Calculated properties

Task: estimate the DFT (PBEsol) result for monoclinic Ge$_{2}$NbReSi$_{2}$ (space group Cm, No. 8).
Answer: shortest distance from Ge to its first shell of neighbours 2.648 Å and longest distance from Ge to its first shell of neighbours 2.715 Å

Task: estimate the DFT (PBEsol) result for monoclinic FeLi$_{2}$O$_{3}$ (space group C2/m, No. 12) (biaxial ε$_{∥}$ = -1%, (001) plane).
Answer: lattice constant a 4.814 Å, lattice constant b 8.331 Å, lattice constant c 4.967 Å, density 4.153 g/cm³, mean distance to the nearest neighbour 1.917 Å and shortest distance from Li to its first shell of neighbours 1.975 Å

Task: estimate the MACE-MPA-0+D3(BJ) (machine-learned potential) result for trigonal ordered Hg$_{0.5}$Zn$_{0.5}$S (space group P3m1, No. 156).
Answer: bulk modulus 63 GPa

Q: What does MACE-MPA-0 (machine-learned potential) give for NiPt (space group Pm-3m)?
A: The energy relative to the P2 structure is 50.99 meV/atom.

Task: estimate the PET-MAD-S 1.6 (machine-learned potential) result for monoclinic GeNiPtSi (space group Pm, No. 6) (biaxially strained by +2.4% in the (001) plane, cell otherwise fixed).
Answer: energy relative to the unstrained cell 17.08 meV/atom and mean in-plane stress, positive in tension 7.609 GPa

Q: What does DFT (PBEsol) give for trigonal MnPt$_{2}$Se$_{3}$ (space group P-3m1, No. 164)?
A: The density of states within about 0.4 eV of the Fermi level is 0.319 states/eV per atom, the spin polarisation near the Fermi level is -39.10 % and the largest spin moment on one atom is 4.093 μB.

Q: What does DFT (PBEsol) give for YScGaN3 (space group P3m1)?
A: The bulk modulus is 195 GPa.

Q: What does DFT (PBE) give for NbO2 (space group I41/amd) (at 3 GPa)?
A: The volume is 12 Å³/atom.
In the lab, NbO2 (I41/a) at ambient pressure shows a volume of 11.69 Å³/atom (diffraction).

Q: What does r2SCAN meta-GGA give for rock-salt zirconium mononitride (biaxial ε$_{∥}$ = +1.2%, (001) plane)?
A: The density is 7.102 g/cm³, the mean distance to the nearest neighbour is 2.283 Å, the shortest distance from N to its first shell of neighbours is 2.283 Å, the longest distance from N to its first shell of neighbours is 2.321 Å and the strain normal to the (001) plane is -0.479 %.
Experiment gives unstrained ZrN (fcc, Fm-3m) a density of 7.32 g/cm³.

Task: estimate the PET-OMat-S (machine-learned potential) result for trigonal C$_{2}$Hf$_{2}$SiZr (space group P3m1, No. 156) (biaxial ε$_{∥}$ = -2.4%, (0001) plane).
Answer: energy relative to the unstrained cell 19.77 meV/atom and mean in-plane stress, positive in tension -9.031 GPa

Q: What does HSE06 hybrid DFT give for tetragonal MoO$_{10}$V$_{2}$W (space group P-4, No. 81) (+2% strain along [100], no Poisson relaxation)?
A: The net magnetic moment is 0.1 μB/atom.

Task: estimate the DFT (PBEsol) result for trigonal SeSn$_{3}$Te$_{2}$ (space group P-3m1, No. 164) (remark: without LO-TO splitting).
Answer: highest zone-center phonon frequency 142 cm-1